Calculated properties

PtAuSn4 in P4/mmm
functional: DFT-PBEsol
V/N: 24 Å³/atom

B2 CoSi, -0.5% [001] uniaxial strain
functional: DFT (r2SCAN)
remark: without LO-TO splitting
maximum zone-center phonon frequency (no LO-TO splitting): 293 cm⁻¹
measured: unstrained CoSi (B20 cubic, P213): highest zone-centre phonon 423.4 cm⁻¹ (single crystal, 40 K, inelastic neutron scattering)

ZrPdSn in P63/mmc, #194
functional: hybrid DFT (HSE06)
calculated electronic band gap: 0.0 eV

ordered Zr0.5Ti0.5S2Br2 in C2, #5
functional: MACE-MPA-0+D3(BJ) (machine-learned potential)
remark: without LO-TO splitting
maximum zone-center phonon frequency (no LO-TO splitting): 553 cm⁻¹